Computed values

rhombohedral ordered K₀.₅Li₀.₅TaO₃ (space group R3) by HSE06@PBE -> calculated E_gap 4.67 eV
InNb2AsS4 (space group P-3m1) by PET-OMat-S (machine-learned potential) -> ΔHf -0.76 eV/atom
CoNiSi4 (space group C2/m), -0.8% biaxial strain in the (001) plane by DFT (LDA) -> D(E) averaged from about 0.4 eV below to about 0.4 eV above EF 0.185 states/eV per atom
beta-N₄Si₃, under biaxial strain of -0.5% in the (101̄0) plane by DFT-PBEsol -> calculated minimum direct energy gap 4.421 eV; vs lab value: unstrained N4Si3 (γ, spinel, Fd-3m): band gap 5.05 eV
tetragonal AlAs₂Ga₂P (space group I4̄m2), under biaxial strain of +3% in the (001) plane by DFT-PBE -> strain component in the direction normal to (001) -2.670 %
S₄VZr, two-dimensional (2D) nanosheet by DFT (LDA) -> work function φ 5.92 eV
cubic ordered Al₀.₂₅In₀.₇₅N (space group P4̄3m) by DFT-PBE -> calculated E_gap 0.41 eV
orthorhombic ordered Sn₀.₇Si₀.₃ (space group Imm2), under biaxial strain of -1% in the (001) plane by DFT-PBEsol -> V/N 23.8 Å^3/atom
rhombohedral AgAsBiI (space group R3m) by MACE-MPA-0+D3(BJ) (machine-learned potential) -> shear modulus (VRH average) 8.49 GPa, Young's modulus (Voigt–Reuss–Hill average) 23.75 GPa, elastic constant C11 58.91 GPa, elastic constant C12 29.73 GPa, elastic constant C13 31.63 GPa, elastic constant C33 47.87 GPa
rhombohedral CuFeO₆V₂ (space group R3) by PBE+U -> ΔHf -1.92 eV/atom
CaGa2 (space group P6/mmm) by DFT-PBEsol -> ΔHf -0.51 eV/atom; vs lab value: CaGa2 (P63/mmc): formation enthalpy -116 kJ/mol (give or take 0.05, at 298 K, by liquid-gallium solution calorimetry)
trigonal GeHfO₈Si₂ (space group P3m1) by PBE0 -> calculated E_gap 6.60 eV
cubic Al₂FeRh (space group Fm3̄m), at the lattice parameters of LiRhAl₂ by DFT-PBEsol -> ⟨dNN⟩ 2.599 Å, average Fe-site bond length (8 nearest neighbors) 2.599 Å
rhombohedral CoTe₂Zn (space group R3̄m) by DFT-PBEsol -> V/N 20.1 Å^3/atom
monoclinic Ba₂LaO₆Ta (space group C2/m) by DFT (r2SCAN) -> calculated minimum direct energy gap 3.914 eV
rhombohedral N₅W₃Zr₂ (space group R3̄m) by MACE-MPA-0 (machine-learned potential) -> ΔHf -0.67 eV/atom
zinc-blende GaAs (space group F-43m), +1.5% uniaxial strain along [110] by MACE-MPA-0 (machine-learned potential) (remark: without LO-TO splitting) -> highest Γ-point phonon frequency 246 cm-1; vs lab value: unstrained GaAs (F-43m): highest zone-centre phonon 267.5 cm⁻¹ (zone-centre TO phonon)
monoclinic AgAu₅ (space group P2/m), under biaxial strain of +2.4% in the (001) plane by DFT (r2SCAN) -> D(E) averaged from about 0.2 eV below to about 0.2 eV above EF 0.244 states/eV per atom
tetragonal O₄ScTa (space group I4̄m2) by GLLB-SC -> directionally averaged hole effective mass (harmonic mean) 2.168 m_e
rhombohedral CoFe₂Ni (space group R3̄m) by SevenNet-0 (machine-learned potential) -> ΔHf -0.02 eV/atom
orthorhombic ordered Ga₀.₅Al₀.₅N (space group Pmn2₁) by GW (G0W0 from PBE) -> calculated E_gap 4.11 eV
In4CN3 (space group Pm-3m) by PET-MAD-S 1.6 (machine-learned potential) -> incompressibility 174 GPa
monoclinic FeNaO₆Sn₂ (space group C2/c), spin polarisation off by DFT (r2SCAN) -> density 5.638 g/cc, ⟨dNN⟩ 2.012 Å
cubic BaZrO3 (space group Pm-3m), +2% biaxial strain in the (110) plane by PBE0 -> calculated minimum direct energy gap 5.423 eV; vs lab value: unstrained BaZrO3 (cubic perovskite, Pm-3m): smallest direct gap 5.3 eV (Γ-Γ)
monoclinic Ge₂NiPt₃Si₂ (space group Pm), under biaxial strain of -2.4% in the (001) plane by DFT-PBE -> V/N 15.0 Å^3/atom
NaCoAsO4 (space group R-3) by DFT (r2SCAN) -> largest local spin magnetic moment μ_spin 2.690 μ_B
trigonal ordered In₀.₇₅Ga₀.₂₅Se₀.₆₂₅S₀.₃₇₅ (space group P3m1), +3% strain along the [11̄00] axis, no transverse cell relaxation by HSE06@PBE -> calculated minimum direct energy gap 0.846 eV
cubic Ag₂BiCo (space group Fm3̄m), at the lattice parameters of Ag₂CoSn by DFT (LDA) -> largest local spin magnetic moment μ_spin 0.532 μ_B
tetragonal InTe (space group I4/mcm), under biaxial strain of +1% in the (001) plane by SevenNet-l3i5 (machine-learned potential) -> V/N 34.4 Å^3/atom; vs lab value: unstrained InTe (Fm-3m): volume 29.22 Å³/atom (diffraction)
rhombohedral ordered In₀.₄Ga₀.₄Al₀.₂As (space group R3m), uniaxial [11̄00] strain of +1% by DFT-PBE -> strain-induced change in total energy 0.632 meV atom⁻¹, uniaxial normal stress (compression negative) 0.824 GPa
GaAl4Sb5 (space group Imm2) by DFT-PBEsol -> directionally averaged hole effective mass (harmonic mean) 0.144 m_e
trigonal AsGa₂N (space group P3m1), biaxially strained by +1% in the (101̄0) plane, cell otherwise fixed by SCAN -> D(E) averaged from about 0.2 eV below to about 0.2 eV above EF 0.139 states/eV per atom